DFT results

compound  symmetry  case  theory  remark  result  measured
Ba2Sc2O5 (barium scandium oxide)  P4/mmm, no. 123  -  hybrid DFT (HSE06)  -  calculated minimum direct energy gap 2.986 eV  -
SiC  I212121, no. 24  -1% biaxial strain parallel to (001)  DFT (r2SCAN)  -  V/N 10.8 Å³ per atom  unstrained SiC (51-layer polytype, R3m): volume 10.34 Å³/atom (diffraction)
LiTlCl2 (lithium thallium chloride)  Cmcm, no. 63  -  DFT (r2SCAN)  -  mass per unit volume 4.558 g/cm3; mean NN distance 2.579 Å; cell length a 4.037 Å; unit cell dimension b 14.35 Å; lattice parameter c 7.101 Å; average Cl-site bond length (2 nearest neighbors) 2.358 Å  -
ordered Mg0.25Cd0.25Zn0.5O  I-4m2, no. 119  -  MACE-MPA-0 (machine-learned potential)  -  c44 71.93 GPa; Poisson's ratio (Voigt–Reuss–Hill average) 0.322; longitudinal acoustic velocity (polycrystalline average) 6.051 km/s; polycrystalline transverse sound velocity 3.104 km/s; Debye temperature from elastic constants 464.9 K  -
intermetallic CaPtAuIn  R3m, no. 160  lattice fixed to that of SrPtAuIn  DFT (r2SCAN)  -  in-plane ρλ product 10.15 10⁻¹⁶ Ω m²; ρ0 × λ (∥ c) 28.85 10⁻¹⁶ Ω m²  -
In2Al2N3P  Cm  +1.5% uniaxial strain along [001]  DFT (PBEsol)  -  E_strained − E_unstrained 1.620 meV per atom; uniaxial stress (tension positive) 2.322 GPa  -
Rb2SrCd2S4 (rubidium strontium cadmium sulfide)  C2/m, no. 12  -2% biaxial strain parallel to (001)  DFT (r2SCAN)  -  static dielectric constant ε0 9.2  -
WSTe  P-3m1  -  rVV10  -  minimum optical phonon frequency ω_min at the Γ point (imaginary modes negative) 19.36 cm⁻¹  -
ordered In0.625Al0.375Sb  Cm, no. 8  -  MACE-MPA-0 (machine-learned potential)  -  formation energy per atom -0.13 eV/atom  -
intermetallic Mg2ZrIn5  C222, no. 21  -  r2SCAN+SOC  doubtful: it includes the strain energy of another functional's geometry  ΔE_mix vs. I4/mmm MgZr3 and I4/mmm MgIn3 -97.51 meV per atom  -
CrP4  Immm  -  vdW-DF-cx  doubtful: it includes the strain energy of another functional's geometry  formation energy per atom 0.10 eV/atom  -
LuInV2O8  I-4m2  -  DFT (r2SCAN)  -  minimum optical phonon frequency ω_min at the Γ point (imaginary modes negative) 70.03 cm⁻¹  -
ordered InP0.8Sb0.2  Imm2, no. 44  -2.4% biaxial strain parallel to (100)  r2SCAN+D3(BJ)-ATM+SOC  -  E_strained − E_unstrained 12.45 meV per atom; mean in-plane stress σ∥ (positive = tensile) -3.094 GPa  -
W2S3Te  Pm  -  optPBE-vdW  -  formation energy per atom -0.69 eV/atom  -
BaPb2F6 (barium lead fluoride)  Immm, no. 71  P = 10 GPa  DFT (PBEsol)  -  V/N 16.0 Å³ per atom  -
ordered Zr0.25Ti0.75S2  R-3m, no. 166  P = 3 GPa  DFT (PBEsol)  -  V/N 18.6 Å³ per atom  -